Be6S5O [P31m] by DD-r²SCANH → calculated band gap 5.16 eV
cubic MgYAgCu [F-43m, No. 216] by LDA → calculated band gap 0.00 eV
tetragonal Cu$_{4}$Si [I4/m, No. 87], uniaxially strained by +2.25% along [001] by OFR2 → calculated band gap 0.00 eV
monoclinic calcium wolframate [P2/c, No. 13] by LAK → calculated band gap 3.99 eV
Ni3CuN [Pm-3m] by GGA-PBEsol → calculated band gap 0.00 eV; vs experiment: band gap = 0 eV (perovskite, a metal, no gap)
Hf4AgGa [I422] by HSE → calculated band gap 0.00 eV
orthorhombic InGaAsSb [Pmm2, No. 25] by HSE → calculated band gap 0.30 eV
tetragonal CuBiOTe [P4/nmm, No. 129], uniaxially strained by -1.5% along [100] by HSE (remark: doubtful) → calculated band gap 0.45 eV; vs experiment: unstrained CuBiOTe (P4/nmm): band gap = 0.4 eV (approximate value)
tetragonal AgCuGa$_{2}$Se$_{4}$ [I-4, No. 82], 6 GPa by HISS → calculated band gap 2.18 eV
monoclinic MoSSe [Cm, No. 8] by DD-PBE0 → calculated band gap 1.23 eV; vs experiment: MoSSe (Janus 1H monolayer, P3m1): optical gap = 1.75 eV (monolayer, 77 K, photoluminescence)
monoclinic Ca$_{2}$SnPtO$_{6}$ [C2/m, No. 12] by TPSSh → calculated band gap 2.60 eV
BaSrCu2S2F2 [P4mm] by DD-r²SCANH → calculated band gap 3.48 eV